[DFT (r2SCAN)] orthorhombic Bi₂GeO₅ (Cmc2₁), +1.5% isotropic strain within the (100) plane: lattice constant a = 15.56 Å, lattice constant b = 5.602 Å, lattice constant c = 5.482 Å, density = 7.931 g/cm³, mean distance to the nearest neighbour = 1.952 Å, shortest distance from Ge to its first shell of neighbours = 1.731 Å [experiment: Bi2GeO5 (Cmc21): a = 15.667, b = 5.493, c = 5.376 Å (diffraction, on the paper's own axes)]
[DFT (PBEsol)] monoclinic silver difluoride (AgF₂) (P2₁/c): lattice constant a = 3.623 Å, lattice constant b = 5.107 Å, lattice constant c = 5.842 Å, density = 5.399 g/cm³, mean distance to the nearest neighbour = 2.074 Å, β of the conventional cell = 123.9 ° [experiment: AgF2 (orthorhombic, Pbca): density 5.942 g/cm³]
[DFT (r2SCAN)] hexagonal molybdenum dinitride (MoN₂) (P6̄m2), +1.5% isotropic strain within the (0001) plane: lattice constant a = 2.953 Å, lattice constant c = 3.859 Å, density = 7.062 g/cm³, mean distance to the nearest neighbour = 1.633 Å, shortest distance from N to its first shell of neighbours = 1.398 Å, longest distance from N to its first shell of neighbours = 1.398 Å
[DFT (PBEsol)] monoclinic WTa₃CN₃ (Pm): lattice constant a = 5.060 Å, lattice constant b = 2.920 Å, lattice constant c = 5.723 Å, density = 15.33 g/cm³, mean distance to the nearest neighbour = 2.192 Å, β of the conventional cell = 90.01 °